{"compound": "Al₂Zn₃Cu₄", "space_group": "P3̄m1", "method": "r2SCAN+rVV10", "remark": "doubtful: it includes the strain energy of another functional's geometry", "formation energy per atom [eV atom⁻¹]": -0.14}
{"compound": "Mo₈V₃Ti", "space_group": "P4̄m2", "method": "PET-OMat-S (machine-learned potential)", "formation energy per atom [eV atom⁻¹]": 0.27}
{"compound": "KLi2AsBr6", "space_group": "R-3", "method": "GGA-PBEsol", "formation energy per atom [eV atom⁻¹]": -1.30}
{"compound": "Ti₅Si₄", "space_group": "P4₁2₁2", "method": "r²SCAN", "formation energy per atom [eV atom⁻¹]": -0.83, "expt.": "formation enthalpy = -683 kJ/mol, or -0.786 eV/atom (mass spectrometry)"}
{"compound": "Mo₅W₆Nb", "space_group": "Immm", "method": "PET-OMAD-S (machine-learned potential)", "formation energy per atom [eV atom⁻¹]": -0.02}
{"compound": "Al₆PtLa₂Si₄", "space_group": "R3̄m", "method": "r2SCAN+SOC", "remark": "doubtful: it includes the strain energy of another functional's geometry", "formation energy per atom [eV atom⁻¹]": -0.61}
{"compound": "L10 RhV", "method": "r2SCAN+rVV10", "formation energy per atom [eV atom⁻¹]": -0.40}
{"compound": "kermesite (antimony oxysulfide)", "space_group": "P1̄", "system": "2D form, 1-layer slab", "method": "r2SCAN+D3(BJ)", "formation energy per atom [eV atom⁻¹]": -0.65}
{"compound": "Nb2Co3Zn2", "space_group": "R-3m", "method": "GGA-PBEsol", "formation energy per atom [eV atom⁻¹]": -0.13}
{"compound": "CuAg₄S₂", "space_group": "R3̄m", "method": "GGA-PBEsol", "formation energy per atom [eV atom⁻¹]": 0.00}
{"compound": "Cr₂PbBaO₈", "space_group": "I4̄", "method": "r²SCAN", "formation energy per atom [eV atom⁻¹]": -2.09}
{"compound": "AlCu₄Ni₂", "space_group": "R3m", "method": "PET-OMat-S (machine-learned potential)", "formation energy per atom [eV atom⁻¹]": -0.04}